Calculations on tetragonal HfZrPd<sub>12</sub>In<sub>2</sub> [I4/mmm] with DFT (PBEsol) yield an elastic constant C33 of 243.1 GPa, an elastic constant C44 of 98.48 GPa, a Poisson's ratio (Hill average) of 0.323, a longitudinal speed of sound in a polycrystal of 4.889 km/s, a transverse speed of sound in a polycrystal of 2.502 km/s and an elastic Debye temperature of 333.9 K. With PBEsol+D3(BJ), we obtain for KGaSnS4 [I-4] an elastic constant C33 of 25.77 GPa, an elastic constant C44 of 8.24 GPa, a Poisson's ratio (Hill average) of 0.287, a longitudinal speed of sound in a polycrystal of 3.316 km/s, a transverse speed of sound in a polycrystal of 1.814 km/s and an elastic Debye temperature of 203.5 K. With HSE06+D3(BJ), we obtain for hexagonal NiO<sub>2</sub> [P6<sub>3</sub>mc] an elastic constant C33 of 45.20 GPa, an elastic constant C44 of 9.85 GPa and a Poisson's ratio (Hill average) of 0.235. With DFT (PBEsol), we obtain for hexagonal MgAuSb [P6<sub>3</sub>mc] an elastic constant C33 of 109.6 GPa, an elastic constant C44 of 10.92 GPa, a Poisson's ratio (Hill average) of 0.387, a longitudinal speed of sound in a polycrystal of 3.276 km/s, a transverse speed of sound in a polycrystal of 1.406 km/s and an elastic Debye temperature of 168.2 K. With rVV10, we obtain for 1T-ZrSe2 [P-3m1] (at 0.5 GPa) an elastic constant C33 of 51.51 GPa, an elastic constant C44 of 13.32 GPa and a Poisson's ratio (Hill average) of 0.242. Calculations on NaGaGeSe4 [I-4] (on the lattice of AgGaGeSe4) with DFT (PBEsol) yield an elastic constant C33 of 54.45 GPa, an elastic constant C44 of 13.88 GPa, a Poisson's ratio (Hill average) of 0.383, a longitudinal speed of sound in a polycrystal of 3.211 km/s, a transverse speed of sound in a polycrystal of 1.400 km/s and an elastic Debye temperature of 162.2 K. Calculations on trigonal Cs<sub>2</sub>NiTeO<sub>6</sub> [P-3m1] with r2SCAN meta-GGA yield an elastic constant C33 of 239.5 GPa, an elastic constant C44 of 7.30 GPa and a Poisson's ratio (Hill average) of 0.299. Calculations on hexagonal KVSe<sub>2</sub> [P6<sub>3</sub>/mmc] (in the unit cell of KNbSe<sub>2</sub>) with r2SCAN meta-GGA yield an elastic constant C33 of 110.7 GPa, an elastic constant C44 of 30.12 GPa, a Poisson's ratio (Hill average) of 0.199, a longitudinal speed of sound in a polycrystal of 4.463 km/s, a transverse speed of sound in a polycrystal of 2.736 km/s and an elastic Debye temperature of 316.4 K. Calculations on hexagonal Sc<sub>3</sub>Ir<sub>2</sub>Ag<sub>3</sub> [P-62m] with r2SCAN meta-GGA yield an elastic constant C33 of 155.8 GPa, an elastic constant C44 of 47.01 GPa, a Poisson's ratio (Hill average) of 0.324, a longitudinal speed of sound in a polycrystal of 4.281 km/s, a transverse speed of sound in a polycrystal of 2.186 km/s and an elastic Debye temperature of 276.4 K. With DFT (PBEsol), we obtain for hexagonal Nb<sub>4</sub>Ag<sub>3</sub> [P6/mmm] an elastic constant C33 of 304.9 GPa, an elastic constant C44 of 53.98 GPa, a Poisson's ratio (Hill average) of 0.334, a longitudinal speed of sound in a polycrystal of 5.210 km/s, a transverse speed of sound in a polycrystal of 2.603 km/s and an elastic Debye temperature of 336.4 K. Calculations on tetragonal Zr<sub>2</sub>CoNiBi<sub>2</sub> [P-4m2] with DFT (PBEsol) yield an elastic constant C33 of 235.6 GPa, an elastic constant C44 of 51.17 GPa, a Poisson's ratio (Hill average) of 0.290, a longitudinal speed of sound in a polycrystal of 4.528 km/s, a transverse speed of sound in a polycrystal of 2.463 km/s and an elastic Debye temperature of 303.7 K. Calculations on rhombohedral Ti<sub>2</sub>IrCo [R-3m] with DFT (PBEsol) yield an elastic constant C33 of 331.1 GPa, an elastic constant C44 of 46.91 GPa, a largest spin moment on one atom of 1.156 μB, a Poisson's ratio (Hill average) of 0.382, a longitudinal speed of sound in a polycrystal of 5.233 km/s and a transverse speed of sound in a polycrystal of 2.288 km/s. Calculations on OsNi6Cu [P4/mmm] with r2SCAN meta-GGA yield an elastic constant C33 of 315.4 GPa, an elastic constant C44 of 152.7 GPa, a Poisson's ratio (Hill average) of 0.309, a longitudinal speed of sound in a polycrystal of 5.773 km/s, a transverse speed of sound in a polycrystal of 3.033 km/s and an elastic Debye temperature of 454.2 K. With DFT (PBEsol), we obtain for hexagonal YTi<sub>3</sub>N<sub>4</sub> [P6<sub>3</sub>/mmc] an elastic constant C33 of 491.9 GPa, an elastic constant C44 of 188.1 GPa, a Poisson's ratio (Hill average) of 0.223, a longitudinal speed of sound in a polycrystal of 9.188 km/s, a transverse speed of sound in a polycrystal of 5.484 km/s and an elastic Debye temperature of 831.0 K. With DFT (PBEsol), we obtain for tetragonal Hf<sub>5</sub>MoRu<sub>4</sub> [P4/mmm] an elastic constant C33 of 362.3 GPa, an elastic constant C44 of 82.60 GPa, a Poisson's ratio (Hill average) of 0.298, a longitudinal speed of sound in a polycrystal of 4.895 km/s, a transverse speed of sound in a polycrystal of 2.624 km/s and an elastic Debye temperature of 341.0 K. With r2SCAN meta-GGA, we obtain for tetragonal BaAgAl<sub>3</sub> [I4mm] an elastic constant C33 of 82.83 GPa, an elastic constant C44 of 46.02 GPa, a Poisson's ratio (Hill average) of 0.243, a longitudinal speed of sound in a polycrystal of 4.740 km/s, a transverse speed of sound in a polycrystal of 2.761 km/s and an elastic Debye temperature of 318.3 K. Calculations on AgAl2Se4 [P-42m] (on the lattice of AgAl2Te4) with DFT (PBEsol) yield an elastic constant C33 of 22.73 GPa, an elastic constant C44 of 14.86 GPa, a Poisson's ratio (Hill average) of 0.147, a longitudinal speed of sound in a polycrystal of 2.808 km/s, a transverse speed of sound in a polycrystal of 1.807 km/s and an elastic Debye temperature of 189.0 K. Calculations on tetragonal Au<sub>7</sub>Li [I4/mmm] with DFT (PBEsol) yield an elastic constant C33 of 178.5 GPa, an elastic constant C44 of 41.42 GPa, a Poisson's ratio (Hill average) of 0.401, a longitudinal speed of sound in a polycrystal of 3.326 km/s, a transverse speed of sound in a polycrystal of 1.353 km/s and an elastic Debye temperature of 179.2 K. Calculations on CsNa2AsSe4 [I-42m] (on the lattice of CsNa2SbSe4) with DFT (PBEsol) yield an elastic constant C33 of 19.89 GPa, an elastic constant C44 of 6.14 GPa, a Poisson's ratio (Hill average) of 0.289, a longitudinal speed of sound in a polycrystal of 2.655 km/s, a transverse speed of sound in a polycrystal of 1.447 km/s and an elastic Debye temperature of 150.0 K. Calculations on tetragonal MgPd<sub>5</sub>Sn [P4/mmm] with r2SCAN meta-GGA yield an elastic constant C33 of 161.5 GPa, an elastic constant C44 of 66.46 GPa, a Poisson's ratio (Hill average) of 0.369, a longitudinal speed of sound in a polycrystal of 4.437 km/s, a transverse speed of sound in a polycrystal of 2.023 km/s and an elastic Debye temperature of 264.5 K. Calculations on tetragonal La<sub>2</sub>CoAuC [P4/mmm] with HSE06 hybrid DFT yield an elastic constant C33 of 289.5 GPa, an elastic constant C44 of 22.11 GPa, a Poisson's ratio (Hill average) of 0.320, a longitudinal speed of sound in a polycrystal of 4.230 km/s, a transverse speed of sound in a polycrystal of 2.178 km/s and an elastic Debye temperature of 263.9 K. Calculations on Ag5Cu2 [I4/mmm] with r2SCAN meta-GGA yield an elastic constant C33 of 129.7 GPa, an elastic constant C44 of 53.75 GPa, a Poisson's ratio (Hill average) of 0.371, a longitudinal speed of sound in a polycrystal of 3.941 km/s, a transverse speed of sound in a polycrystal of 1.786 km/s and an elastic Debye temperature of 239.9 K. With DFT (PBEsol), we obtain for Ta3Mn2Ag [P4/mmm] an elastic constant C33 of 280.8 GPa, an elastic constant C44 of 89.89 GPa, a Poisson's ratio (Hill average) of 0.328, a longitudinal speed of sound in a polycrystal of 4.789 km/s, a transverse speed of sound in a polycrystal of 2.424 km/s and an elastic Debye temperature of 327.6 K. With DFT (PBEsol), we obtain for Rh2Al2Sn [P-3m1] an elastic constant C33 of 255.5 GPa, an elastic constant C44 of 52.46 GPa, a Poisson's ratio (Hill average) of 0.321, a longitudinal speed of sound in a polycrystal of 5.654 km/s, a transverse speed of sound in a polycrystal of 2.901 km/s and an elastic Debye temperature of 379.2 K. Calculations on PtRu8 [I4/mmm] with r2SCAN meta-GGA yield an elastic constant C33 of 521.0 GPa, an elastic constant C44 of 255.3 GPa, a Poisson's ratio (Hill average) of 0.242, a longitudinal speed of sound in a polycrystal of 6.639 km/s, a transverse speed of sound in a polycrystal of 3.871 km/s and an elastic Debye temperature of 534.0 K. Calculations on Y6Ga3O2 [I4/mmm] with r2SCAN meta-GGA yield an elastic constant C33 of 134.3 GPa, an elastic constant C44 of 31.48 GPa, a Poisson's ratio (Hill average) of 0.273, a longitudinal speed of sound in a polycrystal of 5.061 km/s, a transverse speed of sound in a polycrystal of 2.828 km/s and an elastic Debye temperature of 332.5 K. With r2SCAN meta-GGA, we obtain for rhombohedral Ba<sub>2</sub>AuP [R3m] an elastic constant C33 of 44.68 GPa, an elastic constant C44 of 14.44 GPa, a Poisson's ratio (Hill average) of 0.284, a longitudinal speed of sound in a polycrystal of 2.829 km/s, a transverse speed of sound in a polycrystal of 1.554 km/s and an elastic Debye temperature of 155.0 K. Calculations on hexagonal Hf<sub>2</sub>CS [P6<sub>3</sub>/mmc] (in the unit cell of Hf<sub>2</sub>CSe) with r2SCAN meta-GGA yield an elastic constant C33 of 287.9 GPa, an elastic constant C44 of 108.3 GPa, a Poisson's ratio (Hill average) of 0.182, a longitudinal speed of sound in a polycrystal of 5.178 km/s, a transverse speed of sound in a polycrystal of 3.229 km/s and an elastic Debye temperature of 422.4 K. With rev-vdW-DF2, we obtain for rhombohedral SrIn<sub>2</sub>O<sub>4</sub> [R-3m] an elastic constant C33 of 196.1 GPa, an elastic constant C44 of 35.92 GPa and a Poisson's ratio (Hill average) of 0.360. With rVV10, we obtain for CO2 [P42/mnm] an elastic constant C33 of 15.14 GPa, an elastic constant C44 of 8.33 GPa and a Poisson's ratio (Hill average) of 0.301. Experimentally, CO2 (Pa-3) has a Poisson's ratio of 0.26 (80 K). Calculations on hexagonal LaZnGe [P6<sub>3</sub>/mmc] with HSE06 hybrid DFT yield an elastic constant C33 of 114.8 GPa, an elastic constant C44 of 59.02 GPa, a Poisson's ratio (Hill average) of 0.190, a longitudinal speed of sound in a polycrystal of 4.822 km/s, a transverse speed of sound in a polycrystal of 2.982 km/s and an elastic Debye temperature of 343.0 K. With r2SCAN+D3(BJ), we obtain for ZrTi4Te10 [P-3m1] an elastic constant C33 of 41.48 GPa, an elastic constant C44 of 17.03 GPa and a Poisson's ratio (Hill average) of 0.220.